DD-RSH-CAM+SOC gives Mg2CdZnTe4 (magnesium cadmium zinc telluride) in P-4m2, no. 115 a calculated band gap of 2.55 eV.

SevenNet-0+D3(BJ) (machine-learned potential) gives CaMgIn4O8 (calcium magnesium indium oxide) in Pm, no. 6 (remark: doubtful: it relaxed to a cell whose proportions differ from the given one's by over 8%) a volume of 13.8 Å³ per atom.

r²SCAN+rVV10 predicts that intermetallic Nb2CrMn in Fm-3m, no. 225 has a density of states within about 0.2 eV of the Fermi level of 0.822 states/eV per atom.

SevenNet-0 (machine-learned potential) predicts that intermetallic Ti2TaMo3 in P2/m, no. 10 (remark: without LO-TO splitting) has a highest zone-center phonon frequency of 218 cm⁻¹.

CHGNet 0.3.0 (machine-learned potential) predicts that Al4NP2As in R3m, no. 160 (under 6 GPa pressure) (remark: doubtful: it relaxed to a cell whose proportions differ from the given one's by over 8%) has a lowest optical phonon at the zone centre (negative if imaginary) of 45.00 cm⁻¹.

HSE06 gives intermetallic BaLiIn3 in I-4m2, no. 119 (remark: without LO-TO splitting) a highest zone-center phonon frequency of 281 cm⁻¹.

PBEsol gives YAgF4 (yttrium silver fluoride) in P4/mmm, no. 123 a shear modulus (Hill average) of 29.33 GPa, a Young's modulus (Hill average) of 79.16 GPa, an elastic constant C11 of 154.4 GPa, an elastic constant C12 of 75.78 GPa and an elastic constant C13 of 53.66 GPa.

WC gives RbAuSe in Cmcm a calculated band gap of 1.68 eV.

HSE06 gives B4PAs2Sb in Pmm2, no. 25 a calculated smallest direct gap of 1.344 eV.

rSCAN predicts that Pd5InSe (palladium indium selenide) in P4/mmm, no. 123 (remark: doubtful: it includes the strain energy of another functional's geometry) has a formation energy of -0.41 eV per atom.

PBEsol gives ZrHfCN in I-4m2 a density of states within about 0.2 eV of the Fermi level of 0.229 states/eV per atom, a shear modulus (Hill average) of 193.8 GPa, a Young's modulus (Hill average) of 465.6 GPa, an elastic constant C11 of 573.5 GPa, an elastic constant C12 of 108.8 GPa and an elastic constant C13 of 106.6 GPa.

rev-vdW-DF2 gives Sr4GeTeI2 in P2/m (-3% uniaxial strain along [100]) (remark: doubtful: the gap is so narrow that the bands may be crossed or inverted) a calculated band gap of 0.11 eV.

r²SCAN+D3(BJ) predicts that CdI2-type SiS2 in P-3m1 has a mean lattice thermal conductivity at 300 K of 25.63 W/(m K), a lattice thermal conductivity across the c axis at 300 K of 37.09 W/(m K) and a mean lattice thermal conductivity at 300 K with a single isotope of each element of 26.01 W/(m K).

r²SCAN+D3(BJ)-ATM gives AlVO4 (aluminum vanadium oxide) in P2/c, no. 13 a calculated smallest direct gap of 1.831 eV.

PBEsol predicts that Ti2Se (titanium selenide) in P6_3/mmc, no. 194 (constrained to the Hf2Se lattice) has a resistivity times mean free path, ρλ (along c) of 90.34 10⁻¹⁶ Ω m².

LDA predicts that Ti5ZnAl4 in P4/mmm has a volume of 15.1 Å³ per atom.

HSE06+D3(BJ) predicts that Zr2GeAsTe2 in P-4m2, no. 115 (remark: without LO-TO splitting) has a highest zone-center phonon frequency of 267 cm⁻¹.

MACE-MPA-0 (machine-learned potential) predicts that Nb2AuC in R-3m has a formation energy of -0.43 eV per atom.

LDA gives half-Heusler HfRhBi a lowest optical phonon at the zone centre (negative if imaginary) of 140.5 cm⁻¹.

BEEF-vdW predicts that Y2TiNbGe2 (yttrium titanium niobium germanide) in P-4m2, no. 115 (constrained to the Sc2TiNbGe2 lattice) has a calculated band gap of 0.00 eV.

GLLB-SC gives Ga5P4Sb in Imm2, no. 44 a calculated band gap of 1.22 eV.

MS-B86bl gives SrCa2Cd3Se6 in C2 a volume of 26.2 Å³ per atom.

PET-OMat-S (machine-learned potential) gives ZrRuTe in F-43m a volume of 21.0 Å³ per atom.

r2SCAN predicts that CdP2 in Pna21 (+1.2% biaxial strain in the (001) plane) has a lowest optical phonon at the zone centre (negative if imaginary) of 57.14 cm⁻¹.

r²SCAN+D3(BJ) predicts that β-InSe (+1% strain along [11-20], no Poisson relaxation) (remark: without LO-TO splitting) has a highest zone-center phonon frequency of 226 cm⁻¹. Experimentally, unstrained InSe (P63/mmc) has a highest zone-centre phonon of 227 cm⁻¹ (micro-Raman at room temperature).

HSE06 predicts that MgSbTe2Br in C2/m, no. 12 (remark: without LO-TO splitting) has a highest zone-center phonon frequency of 240 cm⁻¹.

SCAN+rVV10 gives monoclinic As2Te3 (+2% biaxial strain in (001), no Poisson relaxation) an energy relative to the unstrained cell of 4.723 meV/atom and a mean in-plane stress, positive in tension of 1.311 GPa.

MACE-MPA-0 (machine-learned potential) predicts that intermetallic CaMg2Pt2 in I4/mmm, no. 139 has a formation energy of -0.81 eV per atom.

WC gives L12 NiPt3 in Pm-3m, no. 221 (remark: doubtful) a net magnetic moment of 0.31 μB per atom.

DD-PBE0 gives BSeF in P3m1 a calculated smallest direct gap of 5.502 eV.

PET-OMat-S (machine-learned potential) gives BaTa2O6 (barium tantalum oxide) in P-31m, no. 162 (biaxially strained by +1.6% in the (0001) plane) a mean lattice thermal conductivity at 300 K of 2.746 W/(m K), a lattice thermal conductivity across the c axis at 300 K of 3.407 W/(m K), a lattice thermal conductivity along the c axis at 300 K of 1.422 W/(m K) and a mean lattice thermal conductivity at 300 K with a single isotope of each element of 2.748 W/(m K).

HSE06 predicts that LiCuSc2Te4 (lithium copper scandium telluride) in I-42m, no. 121 has a density of 4.333 g/cm³, a mean distance to the nearest neighbour of 2.700 Å, a lattice constant a of 6.384 Å, a lattice constant c of 12.62 Å and a mean distance from the Te site to its 4 nearest neighbours of 2.755 Å.